crystal & symmetry & case & measured & functional & remark & result \\
\hline
Nb5Pt & Cmmm & - & - & HSE06 hybrid DFT & - & wavenumber of the lowest-lying optical phonon at the Brillouin zone centre (negative if imaginary) 88.48 cm-1 \\
orthorhombic Sr$_{2}$SnO$_{4}$ & Cmce & at 10 GPa & - & HSE06 hybrid DFT & - & wavenumber of the lowest-lying optical phonon at the Brillouin zone centre (negative if imaginary) 48.41 cm-1 \\
monoclinic ScGe$_{2}$GaSeS$_{4}$ & Cm & on the lattice of ScGe2SbSeS4 & - & DFT (PBEsol) & - & wavenumber of the lowest-lying optical phonon at the Brillouin zone centre (negative if imaginary) -123.9 cm-1 \\
tetragonal AgMn$_{2}$InTe$_{4}$ & I-42m & +1.5% biaxial strain in the (001) plane & - & MACE-MPA-0+D3(BJ) (machine-learned potential) & - & wavenumber of the lowest-lying optical phonon at the Brillouin zone centre (negative if imaginary) 35.02 cm-1 \\
orthorhombic HfTaW$_{2}$Si$_{2}$ & Fmm2 & - & - & DFT (PBEsol) & - & wavenumber of the lowest-lying optical phonon at the Brillouin zone centre (negative if imaginary) 96.03 cm-1 \\
WC-type MoC & - & +1% biaxial strain in the (10-10) plane & - & DFT (PBEsol) & - & wavenumber of the lowest-lying optical phonon at the Brillouin zone centre (negative if imaginary) 519.7 cm-1 \\
Ga3AlAs3Sb & Amm2 & - & - & HSE06 hybrid DFT & - & wavenumber of the lowest-lying optical phonon at the Brillouin zone centre (negative if imaginary) 53.83 cm-1 \\
orthorhombic CuPS & Pmn2$_{1}$ & - & - & MACE-MPA-0 (machine-learned potential) & - & wavenumber of the lowest-lying optical phonon at the Brillouin zone centre (negative if imaginary) 83.78 cm-1 \\
thortveitite (Sc$_{2}$Si$_{2}$O$_{7}$) & C2/m & -3% biaxial strain in the (100) plane & unstrained Sc2Si2O7 (thortveitite, C2/m): refractive index 1.809 (single crystal, at 589 nm, greatest principal value) & DFT (PBEsol) & - & wavenumber of the lowest-lying optical phonon at the Brillouin zone centre (negative if imaginary) 131.1 cm-1; orientationally averaged electronic relative permittivity ε$_{r}$,∞ 3.631; static refractive index n(0) averaged over directions 1.906 \\
tetragonal AgGa$_{5}$Te$_{8}$ & P-42m & - & AgGa5Te8 (I41/a): thermal conductivity 0.54 W/(m K) (polycrystal, 295 K, laser flash) & DFT (PBEsol) & - & wavenumber of the lowest-lying optical phonon at the Brillouin zone centre (negative if imaginary) 32.56 cm-1; average lattice thermal conductivity at 300 K 2.448 W/m·K; phonon thermal conductivity κ$_{ph}$ in the plane normal to c at 300 K 2.979 W/m·K \\
CdZn4O5 & R3m & +2% biaxial strain in the (0001) plane & - & HSE06 hybrid DFT & - & wavenumber of the lowest-lying optical phonon at the Brillouin zone centre (negative if imaginary) 44.88 cm-1 \\
rhombohedral perovskite KNbO$_{3}$ & - & +0.5% uniaxial strain along [1-100] & - & PET-OMAD-S+D3(BJ) (machine-learned potential) & doubtful: the cells may differ in a second way, such as a distortion that only some of them made, so their differences needn't come from the stated change & wavenumber of the lowest-lying optical phonon at the Brillouin zone centre (negative if imaginary) 153.6 cm-1 \\
rhombohedral Sn$_{3}$N$_{4}$ & R-3m & - & - & AM05 & - & wavenumber of the lowest-lying optical phonon at the Brillouin zone centre (negative if imaginary) -72.28 cm-1 \\
ZnHfAs2 & R-3m & - & - & r2SCAN meta-GGA & - & wavenumber of the lowest-lying optical phonon at the Brillouin zone centre (negative if imaginary) 54.24 cm-1 \\
rhombohedral La$_{2}$OCl & R-3m & - & - & BEEF-vdW & - & wavenumber of the lowest-lying optical phonon at the Brillouin zone centre (negative if imaginary) 104.0 cm-1 \\
hexagonal YHBrI & P6$_{3}$mc & +2% uniaxial strain along [0001] & - & DFT-LDA & - & wavenumber of the lowest-lying optical phonon at the Brillouin zone centre (negative if imaginary) 13.30 cm-1 \\